Task: estimate the r²SCAN result for Ca(PF6)2 (P-4m2).
Answer: powder SHG coefficient 0.27 pm/V, maximum second-order NLO coefficient d for co-polarized fundamental and SH waves 0.37 pm/V and Miller coefficient 0.429 pm/V

Task: estimate the r²SCAN result for B6As (R-3m) (at T = 300 K).
Answer: lattice contribution to the thermal conductivity along a within one grain of size 100 nm 32 W m-1 K-1, κL along b in a single 100 nm grain 32 W m-1 K-1 and lattice thermal conductivity along the c axis within a single 100 nm grain 29 W m-1 K-1

Q: What does r²SCAN give for rhombohedral LaOF?
A: The average on-site harmonic force constant for lanthanum is 207 N/m, the average on-site harmonic force constant for oxygen is 133 N/m and the average on-site harmonic force constant for fluorine is 75 N/m.

Q: What does r²SCAN give for CaCu5-type SrCu5 (P6/mmm)?
A: The temperature coefficient of resistivity at 300 K is 0.35 % per K, the resistivity ρ at T = 77 K is 1.8 micro-ohm cm, the resistivity of a 8 nm nanowire along the most favorable of the three axes at 300 K is 13 micro-ohm cm, the current-weighted MFP at 300 K is 12 nm, the transport relaxation time τtr (Drude model, 300 K) is 14 fs and the electronic part of the thermal conductivity at 300 K derived from the electrical resistivity via the W–F law is 71 W m-1 K-1.

Task: estimate the r²SCAN result for the inner-shell 2p electrons of Ti atoms in Ti3AlC4 (Pm-3m) (reference: titanium, in space group 194).
Answer: binding energy EB (EF = 0) 453.76 eV, shift in binding energy -0.04 eV, initial-state contribution to the core-level shift -0.69 eV and final-state contribution to the CLS 0.65 eV

Q: What does HSE06 give for MgWO4 (P2/c)?
A: The optical dielectric constant is 3.66, the refraction index is 1.91, the optical birefringence is 0.156, the reflectance in the transparent region below the gap is 0.098 and the electronic polarisability is 8.20 Å³ per formula unit.
As measured, it has a refractive index of 2.2027 (at 633 nm, greatest principal value, prism coupler).

Q: What does r²SCAN give for CaTiSi2O7 (C2)?
A: The maximum Pockels coefficient r_max is 8.24 pm/V, the maximum electro-optic figure of merit n³r is 56.0 pm/V and the highest n³r normalized by the relative permittivity in the field direction is 3.15 pm/V.

Q: What does r²SCAN give for LaInO3 (P63cm)?
A: The vibrational free energy at 50 K is 53 meV atom⁻¹, the vibrational free energy at 100 K is 51 meV atom⁻¹, the vibrational free energy at 200 K is 39 meV atom⁻¹, the vibrational free energy at 298 K is 19 meV atom⁻¹, the vibrational free energy at 600 K is -81 meV atom⁻¹ and the vibrational free energy at 1000 K is -271 meV atom⁻¹.

Task: estimate the r2SCAN+SOC result for holes in YbMg2Bi2 (P-3m1) (remark: The undoped crystal's own electrons and holes change the coefficient by 10 μV/K or more up to 10²¹ per cm³ at 300 K, up to 10²¹ at 600 K and up to 10²¹ at 900 K, and the second set's often at heavier doping and lower temperature too. Those values, of which some even have their sign reversed, hang on the overlap, and on giving electrons and holes the same relaxation time. r2SCAN can close a real gap; The holes are so heavy that they may hop rather than move in bands, which the calculation assumes).
Answer: Seebeck coefficient S at T = 900 K and doping concentration 1e+18 cm⁻³ -93 uV/K, Seebeck coefficient S at T = 900 K and doping concentration 1e+19 cm⁻³ -93 uV/K, Seebeck coefficient S at T = 900 K and doping concentration 1e+20 cm⁻³ -94 uV/K and Seebeck coefficient S at T = 900 K and doping concentration 1e+21 cm⁻³ -106 uV/K

Task: estimate the r²SCAN result for Ca3MnN3 (Cmcm) (remark: without LO-TO splitting).
Answer: highest optical phonon frequency at Γ 755 cm-1

Q: What does r2SCAN+U give for NiCoP2O7 (C2)?
A: The square root of the per-axis mean-square displacement (MSD) of Ni at 0 K is 0.042 Å, the square root of the per-axis mean-square displacement (MSD) of Co at 0 K is 0.046 Å, the square root of the per-axis mean-square displacement (MSD) of P at 0 K is 0.039 Å and the square root of the per-axis mean-square displacement (MSD) of O at 0 K is 0.060 Å.

Q: What does r2SCAN+rVV10 give for KBiGeS4 (P21/c)?
A: The vibrational free energy at 50 K is 33 meV atom⁻¹, the vibrational free energy at 100 K is 28 meV atom⁻¹, the vibrational free energy at 200 K is 6 meV atom⁻¹, the vibrational free energy at 298 K is -25 meV atom⁻¹, the vibrational free energy at 600 K is -165 meV atom⁻¹ and the vibrational free energy at 1000 K is -408 meV atom⁻¹.

Task: estimate the HSE06 result for electron carriers in half-Heusler HoPtBi.
Answer: largest ratio of power factor to scattering time at 600 K with a thermopower of at least 100 μV/K in magnitude 7.2 ×10¹⁰ W/(m K² s)

Task: estimate the HSE06+SOC result for electrons in SrGa2B2O7 (Cmcm).
Answer: Seebeck coefficient S at T = 600 K and doping concentration 1e+18 cm⁻³ -474 uV/K, Seebeck coefficient S at T = 600 K and doping concentration 1e+19 cm⁻³ -279 uV/K and Seebeck coefficient S at T = 600 K and doping concentration 1e+20 cm⁻³ -110 uV/K

Q: What does r2SCAN+U give for CeVO4 (I41/amd) (at T = 600 K)?
A: The κph ∥ a is 3.5 W m-1 K-1, the κL along b is 3.5 W m-1 K-1 and the c-axis lattice thermal conductivity is 5.0 W m-1 K-1.

Q: What does r²SCAN give for koutekite (Cu5As2)?
A: The enthalpy of formation is 0.05 eV atom⁻¹.

Q: What does r2SCAN+U give for CrMoSiO6 (P42nm) (at T = 300 K)?
A: The 50% thermal conductivity accumulation frequency at 100 nm grain size is 147 cm-1 and the 90% thermal conductivity accumulation frequency at 100 nm grain size is 311 cm-1.

Q: What does r2SCAN+rVV10 and r2SCAN give for ZnIn2Te2S2 (P1)?
A: The Fröhlich α (electrons) is 0.406, the Eb (electron polaron) is 11 meV, the electron polaron effective mass is 0.17 m_0, the hole Fröhlich coupling constant is 0.821, the polaron binding energy for holes is 23 meV and the effective longitudinal optical phonon frequency is 28 meV.

Task: estimate the r²SCAN result for L12 NbIr3 (at T = 300 K) (remark: metallic, and in good metals electrons carry most of the heat; the lattice part leaves out scattering by electrons, so may be too high).
Answer: electronic part of the thermal conductivity at 300 K derived from the electrical resistivity via the W–F law 94 W m-1 K-1, lattice heat conductivity 31 W m-1 K-1, isotopically pure lattice thermal conductivity 32 W m-1 K-1, κ_lat (grain size 100 nm) 20 W m-1 K-1, thermal diffusivity due to phonons 12 mm²/s, isochoric heat capacity Cv 2.66 MJ/(m³ K) and Cv-weighted anharmonic phonon linewidth as % of frequency 0.25

Task: estimate the r2SCAN+rVV10 result for WTe2 (R3m) (at 600 K).
Answer: lattice contribution to the thermal conductivity along a within one grain of size 100 nm 7.6 W m-1 K-1, κL along b in a single 100 nm grain 7.6 W m-1 K-1 and lattice thermal conductivity along the c axis within a single 100 nm grain 0.44 W m-1 K-1

Q: What does r2SCAN+SOC give for electron carriers in chalcopyrite ZnSnP2 (I-42d)?
A: The largest ratio of power factor to scattering time at 300 K with a thermopower of at least 100 μV/K in magnitude is 15 ×10¹⁰ W/(m K² s).

Q: What does r²SCAN give for Ca2Pt3O8 (R-3m) (at T = 300 K)?
A: The median phonon group velocity (heat-carrying modes, κ_max direction) is 2.3 km/s and the median lifetime of heat-carrying phonons along the direction of highest thermal conductivity is 35 ps.

Q: What does r2SCAN+SOC give for holes in LaY3Sc4O12 (Pm)?
A: The (PF/τ)_max (300 K) is 10 ×10¹⁰ W/(m K² s), the (PF/τ)_max (600 K) is 17 ×10¹⁰ W/(m K² s) and the (PF/τ)_max (900 K) is 19 ×10¹⁰ W/(m K² s).

Task: estimate the r2SCAN+rVV10 result for Ba3YInS6 (R-3c).
Answer: u_rms,∥c(Ba, 298 K) 0.099 Å, r.m.s. amplitude of thermal vibration of Ba transverse to the c-axis at T = 298 K 0.097 Å, u_rms,∥c(Y, 298 K) 0.079 Å, r.m.s. amplitude of thermal vibration of Y transverse to the c-axis at T = 298 K 0.091 Å, u_rms,∥c(In, 298 K) 0.078 Å and r.m.s. amplitude of thermal vibration of In transverse to the c-axis at T = 298 K 0.091 Å

Q: What does HSE06+SOC give for holes in Li5NCl2 (R-3m)?
A: The (PF/τ)_max (300 K) is 12 ×10¹⁰ W/(m K² s), the (PF/τ)_max (600 K) is 23 ×10¹⁰ W/(m K² s) and the (PF/τ)_max (900 K) is 33 ×10¹⁰ W/(m K² s).

Task: estimate the r²SCAN result for BiInSe2 (R3m).
Answer: temperature coefficient of the conduction band edge at 300 K (fixed lattice) -0.28 meV/K, CBM ZPR (fixed lattice) -24 meV and CB edge energy shift ΔEc at 300 K excluding lattice expansion -95 meV

Q: What does HSE06+SOC give for holes in Ba2CaIn2As4 (C2/m)?
A: The Seebeck coefficient S at T = 600 K and doping concentration 1e+18 cm⁻³ is 643 uV/K, the Seebeck coefficient S at T = 600 K and doping concentration 1e+19 cm⁻³ is 452 uV/K, the Seebeck coefficient S at T = 600 K and doping concentration 1e+20 cm⁻³ is 256 uV/K and the Seebeck coefficient S at T = 600 K and doping concentration 1e+21 cm⁻³ is 81 uV/K.

Task: estimate the r²SCAN result for the inner-shell 2p electrons of Ni atoms in NiPdGe (P4/nmm) (reference: NiAl, in space group 221).
Answer: binding energy EB (EF = 0) 852.88 eV, shift in binding energy 0.08 eV, initial-state contribution to the core-level shift 0.10 eV and final-state contribution to the CLS -0.02 eV

Task: estimate the r2SCAN+SOC result for electron carriers in Li4(OH)3Br (P21/m).
Answer: Seebeck coefficient S at T = 900 K and doping concentration 1e+18 cm⁻³ -561 uV/K, Seebeck coefficient S at T = 900 K and doping concentration 1e+19 cm⁻³ -364 uV/K and Seebeck coefficient S at T = 900 K and doping concentration 1e+20 cm⁻³ -178 uV/K

Q: What does r2SCAN+SOC give for holes in tetragonal Ruddlesden-Popper Sr3Hf2O7 (I4/mmm)?
A: The Seebeck coefficient S at T = 900 K and doping concentration 1e+18 cm⁻³ is 832 uV/K, the Seebeck coefficient S at T = 900 K and doping concentration 1e+19 cm⁻³ is 633 uV/K, the Seebeck coefficient S at T = 900 K and doping concentration 1e+20 cm⁻³ is 436 uV/K and the Seebeck coefficient S at T = 900 K and doping concentration 1e+21 cm⁻³ is 246 uV/K.

Task: estimate the r2SCAN+U and HSE06 result for SrLaMnSnO6 (P1).
Answer: static εr 19.8

Q: What does r2SCAN+rVV10 give for ZnSnSbAs (R3m) (at T = 300 K)?
A: The median velocity of phonons carrying heat along the worst-conducting direction is 1.2 km/s and the median relaxation time τ of the heat carriers in the most thermally resistive direction is 74 ps.